Formula	Space group	Theory	Remark	Result	observed
hexagonal CsBaCO3F	No. 187	r²SCAN	-	mean atomic volume 19.8 A^3/atom	-
rhombohedral HgPbO3	No. 167	GGA-PBEsol	-	net magnetic moment μ 0.00 μ_B/atom	-
NaAlTe2	Pna21	r²SCAN+rVV10	-	D_calc 4.01 g cm⁻³; energy relative to the most stable decomposition products 18 meV/atom; cohesive energy 3.26 eV atom⁻¹	-
RhVO4	Cmcm	r²SCAN	-	net magnetic moment μ 0.00 μ_B/atom	-
tetragonal Be2LuSi2	No. 139	r²SCAN	-	net magnetic moment μ 0.00 μ_B/atom	-
cubic Pd6Ca5Ge6	No. 229	PBEsol, at 300 K with vibrations	-	V(300 K) from PBEsol including phonons 19.63 A^3/atom	volume = 19.88 Å³/atom (293 K, diffraction)
hexagonal potassium tellurite	No. 173	r²SCAN+rVV10	-	net magnetic moment μ 0.00 μ_B/atom	-
LuRu3C	Pm-3m	r²SCAN, from the optical spectrum	-	Drude plasma energy ħω_p 4.49 eV	-
cubic NbLi3S4	No. 215	r²SCAN	without LO-TO splitting	highest optical phonon frequency at Γ 485 cm⁻¹	-
cubic Rh7Mg4As6	No. 229	r²SCAN	-	mean atomic volume 15.5 A^3/atom	volume = 15.43 Å³/atom (diffraction)
rhombohedral InCu2Sr	No. 166	r²SCAN	-	computed band gap Eg 0.00 eV	-
orthorhombic metatitanic acid	No. 55	r²SCAN	-	heat of formation -2.11 eV atom⁻¹	-